DFT results

| Crystal | Symmetry | System | experiment | Functional | Remark | Result |
|---|---|---|---|---|---|---|
| BeZn2Te3 | P3m1 | at 1.5 GPa | - | HSEsol | - | volume 25 Å³/atom |
| zinc-blende BeSe | F-43m | - | - | PET-OMat-S (machine-learned potential) | - | mean lattice thermal conductivity at 300 K 108.2 W/(m K); mean lattice thermal conductivity at 300 K with a single isotope of each element 271.1 W/(m K) |
| Sc2NiAg | P4/mmm | - | - | HSE12s | - | bulk modulus 94 GPa |
| Na3HF2 | P-3m1 | - | - | PET-MAD-S 1.6 (machine-learned potential) | - | volume 12 Å³/atom |
| Ca3Pt2Au | P4/mmm | - | - | hybrid DFT (HSE06) | - | volume 22 Å³/atom |
| PtAg3 | P6_3/mmc | - | - | DFT (PBEsol) | - | volume 16 Å³/atom |
| Pb3GeS4 | Amm2 | - | - | DFT (PBEsol) | - | calculated band gap 0.8 eV |
| Cs2Na3LiAs2 | Pm | - | - | SG4 | - | energy of formation -0.3 eV/atom |
| Z-phase TaCrN | - | +1.5% biaxial strain in the (001) plane | - | r2SCAN+rVV10 | - | volume 11 Å³/atom |
| Sc2InGaN4 | Cmmm | +3.6% biaxial strain in the (100) plane, other dimensions held | - | PET-MAD-S 1.6+D3(BJ) (machine-learned potential) | - | energy relative to the unstrained cell 42.63 meV/atom; mean in-plane stress, positive in tension 15.72 GPa |
| NbNi2 | Immm | +3.6% biaxial strain in the (001) plane | - | DFT (PBEsol) | without LO-TO splitting | top optical phonon 237 cm-1 |
| NaCaLaBr6 | P3 | -0.75% biaxial strain in the (11-20) plane | - | hybrid DFT (HSE06) | - | calculated band gap 5.0 eV |
| Fe6ZnGe | P4/mmm | -1.6% biaxial strain in the (001) plane | - | AM05 | - | density of states within about 0.2 eV of the Fermi level 0.527 states/eV per atom; spin polarisation near the Fermi level -37.69 %; largest spin moment on one atom 2.428 μB |
| In2S3 | R-3c | -0.5% biaxial strain in the (10-10) plane | unstrained In2S3 (R-3c): volume 21.83 Å³/atom (diffraction) | DFT (r2SCAN) | - | volume 22 Å³/atom |
| Na3Ag2AuF6 | C2/m | - | - | AM05 | - | energy of formation -1.8 eV/atom |
| Ti2MoPd | P4/mmm | - | - | DFT (PBEsol) | - | bulk modulus 179 GPa |
| Ag2HgSiTe4 | I-42m | - | - | DFT (r2SCAN) | - | volume 32 Å³/atom |
| InGa2N3 | P3m1 | - | - | DFT (PBEsol) | - | lowest optical phonon at the zone centre (negative if imaginary) 54.70 cm⁻¹ |
| Rb2ThPbSeS3 | Pm | - | - | DFT (PBEsol) | - | energy of formation -1.4 eV/atom |
| AlZrZn2 | Amm2 | - | - | DFT (PBEsol) | - | lowest optical phonon at the zone centre (negative if imaginary) 65.68 cm⁻¹ |
| Sr2ZrO4 | Pbam | - | - | evGW0@r2SCAN | - | calculated band gap 5.5 eV |
| alpha-SnS | - | +1% uniaxial strain along [001] | unstrained SnS (Pnma): volume 24.54 Å³/atom (diffraction) | DFT (r2SCAN) | - | volume 26 Å³/atom |
| LiIn2SbTe2 | I-4m2 | +0.75% biaxial strain in the (110) plane | - | hybrid DFT (HSE06) | - | volume 34 Å³/atom |
| MgCdSSe | P3m1 | at 8 GPa | - | TPSSh | - | volume 23 Å³/atom |